DFT results

CoSrO2Br (Cmcm, orthorhombic) by r²SCAN => unit cell dimension a 5.584 angstrom, cell parameter along the b axis 12.96 angstrom, unit-cell parameter c 5.343 angstrom
AgScRb2F6 (Fm-3m, cubic) by r²SCAN => unit cell dimension a 8.822 angstrom
Nb4Zr8Hf4CN15 (Cm, monoclinic) by r²SCAN => unit cell dimension a 12.82 angstrom, cell parameter along the b axis 6.419 angstrom, unit-cell parameter c 9.068 angstrom
ZrBa2Li2S5 (C2/m, monoclinic), Ni incorporated on the Li sublattice, 1 in 6 by r²SCAN => unit cell dimension a 13.66 angstrom, cell parameter along the b axis 4.032 angstrom, unit-cell parameter c 9.437 angstrom, mean dopant-site bond length (CN = 4) 2.301 angstrom, volume change per atom -1.618 %
La2Ni3ZnSi4 (P-4m2) by r²SCAN => unit cell dimension a 4.106 angstrom, unit-cell parameter c 9.810 angstrom
Zn5Cd2Te7 (P1, triclinic), Hg incorporated on the Zn sublattice (site 2 of 5), 1 in 10 by r²SCAN => unit cell dimension a 4.425 angstrom, cell parameter along the b axis 7.671 angstrom, unit-cell parameter c 13.34 angstrom, mean dopant-site bond length (CN = 4) 2.824 angstrom, volume change per atom 1.594 %
Sn3IrCa (I4mm, tetragonal) by r²SCAN => unit cell dimension a 4.767 angstrom, unit-cell parameter c 11.06 angstrom, density ρ 7.776 g/cc, mean nearest-neighbor separation 2.751 angstrom, minimum distance between any two atoms 2.522 angstrom
ZnCu2GeTe4 (I-42m, tetragonal), Re incorporated on the Ge sublattice, 1 in 5 by r²SCAN => unit cell dimension a 6.017 angstrom, unit-cell parameter c 11.98 angstrom, mean dopant-site bond length (CN = 4) 2.560 angstrom, volume change per atom -0.481 %
LaPd2Al4Si (P4/nmm), Cu substituting for Si, 1 in 4 by r²SCAN => unit cell dimension a 5.981 angstrom, unit-cell parameter c 8.265 angstrom, mean dopant-site bond length (CN = 5) 2.555 angstrom, volume change per atom -0.125 %
PtRh2Zr5 (Fmmm, orthorhombic) by r²SCAN => unit cell dimension a 9.385 angstrom, cell parameter along the b axis 9.861 angstrom, unit-cell parameter c 13.66 angstrom
PbTa2K3O9 (P-3m1, trigonal), Ba incorporated on the K sublattice (site 1 of 2), 1 in 6 by r²SCAN => unit cell dimension a 5.774 angstrom, unit-cell parameter c 7.111 angstrom, mean dopant-site bond length (CN = 12) 2.862 angstrom, volume change per atom 0.671 %
Sn2AsTe (P-3m1, trigonal), P incorporated on the Te sublattice (site 2 of 2), 1 in 9 by r²SCAN => unit cell dimension a 4.192 angstrom, unit-cell parameter c 21.42 angstrom, mean dopant-site bond length (CN = 6) 2.920 angstrom, volume change per atom -1.964 %
LiNbO3-type ZnTiO3 (R3c), Sn substituting for Ti, 1 in 8 by HSE06 => unit cell dimension a 5.105 angstrom, unit-cell parameter c 13.77 angstrom, mean dopant-site bond length (CN = 3) 2.012 angstrom, volume change per atom 1.248 %
Ti6O (P-31c, trigonal) by r²SCAN => unit cell dimension a 5.103 angstrom, unit-cell parameter c 9.449 angstrom [expt.: a = 5.14, c = 9.48 Å (diffraction)]
PdRb2Cl4F2 (C2/m, monoclinic), Cs incorporated on the Rb sublattice, 1 in 8 by r²SCAN => unit cell dimension a 11.91 angstrom, cell parameter along the b axis 6.819 angstrom, unit-cell parameter c 6.947 angstrom, avg. dopant–NN distance 3.007 angstrom, volume change per atom 1.713 %
AlB2-type scandium diboride, Sr incorporated on the Sc sublattice, 25% Sr by r²SCAN => unit cell dimension a 3.209 angstrom, unit-cell parameter c 3.728 angstrom, mean dopant-site bond length (CN = 12) 2.667 angstrom, volume change per atom 10.46 %